First-principles data

Calculations on BaAl2SnO6 [R32] (at 4 GPa) with PBE yield a calculated smallest direct gap of 0.324 eV. With LDA, we obtain for C₄GeSi₄Sn [P3m1, trigonal] (+2% equibiaxial strain in (10-10), other strain components zero) a density of states within about 0.2 eV of the Fermi level of 0.109 states/eV per atom. Calculations on Al₂LuO₆Y [P-3m1, trigonal] ((0001) in-plane biaxial strain of -2.4%) with MACE-MPA-0 (machine-learned potential) yield a lowest optical phonon at the zone centre (negative if imaginary) of 93.86 cm⁻¹. With PET-OMat-S (machine-learned potential), we obtain for O₃RuSr [I4/mcm, tetragonal] ([001] axis strained uniaxially by +1%) a volume of 12.5 Å³ per atom. When unstrained O3RuSr (Pnma) is measured, the volume is 12.08 Å³/atom (diffraction). Calculations on Al₂BInP₄ [P3m1, trigonal] ([0001] axis strained uniaxially by +1.5%) with GW (G0W0@PBE) yield a calculated band gap of 0.84 eV. Calculations on Al₅As₃P₂ [R3m, rhombohedral] ((0001) in-plane biaxial strain of -1%) with PBE yield a calculated smallest direct gap of 2.122 eV. Calculations on CdSnTe₄Tl₂ [I-42m, tetragonal] ([110] axis strained uniaxially by -0.75%) with MACE-MPA-0 (machine-learned potential) yield an energy relative to the unstrained cell of 0.144 meV/atom and a uniaxial stress, positive in tension of -0.173 GPa. Calculations on Bi₂FeO₆Sc [R3, rhombohedral] with PBEsol yield a hole mass (harmonic mean over directions) of 3.111 m_e and a largest spin moment on one atom of 3.938 μB.